{"formula": "Rb2CdPdF6", "sg": "Fm-3m, no. 225", "xc": "r2SCAN", "V/N [Å³ per atom]": 17}
{"formula": "Ni2TiGe", "sg": "Fm-3m, no. 225", "xc": "r2SCAN", "V/N [Å³ per atom]": 12}
{"formula": "LaGaN2", "sg": "P2_1/c, no. 14", "xc": "PBE", "V/N [Å³ per atom]": 16}
{"formula": "CePt2Sn2", "sg": "P2_1/m, no. 11", "xc": "r2SCAN", "V/N [Å³ per atom]": 23, "expt.": "CePt2Sn2 (P4/nmm): volume = 21.79 Å³/atom (diffraction)"}
{"formula": "orthorhombic NaNH2", "xc": "r2SCAN", "V/N [Å³ per atom]": 11, "expt.": "volume = 11.79 Å³/atom (diffraction)"}
{"formula": "TlInS2-III", "xc": "r2SCAN+rVV10", "V/N [Å³ per atom]": 24, "expt.": "volume = 23.43 Å³/atom (diffraction)"}
{"formula": "Cs2NaTaS4", "sg": "C2/c, no. 15", "xc": "r2SCAN", "V/N [Å³ per atom]": 36}
{"formula": "InMo3S3", "sg": "P6_3/m, no. 176", "xc": "r2SCAN", "V/N [Å³ per atom]": 21}